Computed values

TaMo3S8 (Imm2), -0.5% uniaxial strain along [001] by PBE+D3(BJ) → lattice constant a 3.195 Å, lattice constant b 23.91 Å, lattice constant c 5.502 Å, density 5.732 g/cm³, mean distance to the nearest neighbour 2.407 Å, shortest distance from S to its first shell of neighbours 2.403 Å
t-Te by PBE+D3(BJ) (remark: without LO-TO splitting) → highest zone-center phonon 127 cm⁻¹; vs lab value: highest zone-centre phonon 141 cm⁻¹ (Raman at room temperature)
Hg6ZrMg (P-6m2, No. 187) by PBEsol → density of states within about 0.2 eV of the Fermi level 0.514 states/eV per atom
SnGaY (P-62m, No. 189) by WC → calculated band gap 0.00 eV
NbZr3C4 (R-3m, No. 166), biaxially strained by -2% in the (0001) plane by LDA → density of states within about 0.2 eV of the Fermi level 0.272 states/eV per atom
Mo5NbN6 (P-3m1, No. 164) by PET-OMat-S (machine-learned potential) → volume 10.2 Å³ per atom
PbSnSSe (P21/m) by PBEsol → volume 25.9 Å³ per atom
PbMgSSe (R3m, No. 160), biaxially strained by -0.8% in the (11-20) plane by PET-OMAD-S (machine-learned potential) → energy relative to the unstrained cell 0.974 meV/atom, mean in-plane stress, positive in tension -0.857 GPa
InPS2Te2 (C2, No. 5), -3% (001) biaxial strain, out-of-plane dimension fixed by LDA (remark: doubtful: the gap is so narrow that the bands may be crossed or inverted) → calculated smallest direct gap 0.175 eV
CsMnI3 (P63/mmc), +1% biaxial strain in the (0001) plane by HSE06 (remark: doubtful: the k-points may have missed a band edge, or a crossing of bands) → calculated band gap 3.96 eV
FeLiSbO4 (Imma, No. 74) by PBE+U → formation energy -1.96 eV per atom
ZrHfSrBaO6 (F-43m, No. 216) by LDA → calculated band gap 3.28 eV
SnAg2Te3 (Cc, No. 9) by MACE-MPA-0 (machine-learned potential) → formation energy -0.17 eV per atom
ordered Hf0.5Zr0.5O2 (P-4m2, No. 115), -0.5% strain applied along the [001] axis by B3LYP → calculated smallest direct gap 6.270 eV
RbCs3ClI3 (R-3m, No. 166) by MACE-MPA-0 (machine-learned potential) (remark: without LO-TO splitting) → highest zone-center phonon 81 cm⁻¹
wurtzite AlSb (P63mc) by PBEsol (remark: without LO-TO splitting) → highest zone-center phonon 320 cm⁻¹; vs lab value: AlSb (F-43m): highest zone-centre phonon 319 cm⁻¹ (infrared reststrahlen reflectivity)